Formula  Space group  Case  Method  Remark  Result  measured
Ti2HfCN2  P3m1, trigonal  -  WC  doubtful: it includes the strain energy of another functional's geometry  formation energy -1.76 eV atom⁻¹  -
γ-TiAl  -  at 10 GPa  EAM (force field)  without LO-TO splitting  highest optical phonon frequency at Γ 345 1/cm  -
perovskite CsCaF3  -  at 6 GPa  PET-OMat-S (machine-learned potential)  -  average lattice thermal conductivity at room temperature 3.086 W m⁻¹ K⁻¹; κl,avg (300 K, no isotope scattering) 3.099 W m⁻¹ K⁻¹  -
cubic Ag2O  Pn-3m, cubic  -  r2SCAN  -  atomic volume 18.0 A^3/atom  volume = 17.98 Å³/atom (diffraction)
K5Na3S4  P-43m  -  LDA  doubtful  reciprocal of the direction-averaged inverse hole effective mass 3.682 mₑ  -
tetragonal LaC2  -  -  r2SCAN  -  mean density of states in a window of roughly ±0.2 eV centred on EF 0.325 states/eV per atom; mean carrier speed at the Fermi energy 7.486 10⁵ m/s; directionally averaged bare plasma frequency 5.718 eV; basal-plane Drude plasma energy ħω_p 5.247 eV; c-axis Drude plasma frequency 6.560 eV; direction-averaged resistivity scaling figure of merit (ρ0λ) 12.74 10⁻¹⁶ Ω m²  -
SiGe  P-3m1, trigonal  +2.4% uniaxial strain along [0001]  GFN1-xTB (tight binding)  -  atomic volume 23.4 A^3/atom  -
PtAg  R-3m, rhombohedral  on the lattice of PtCu  r2SCAN  without LO-TO splitting  highest optical phonon frequency at Γ 306 1/cm  -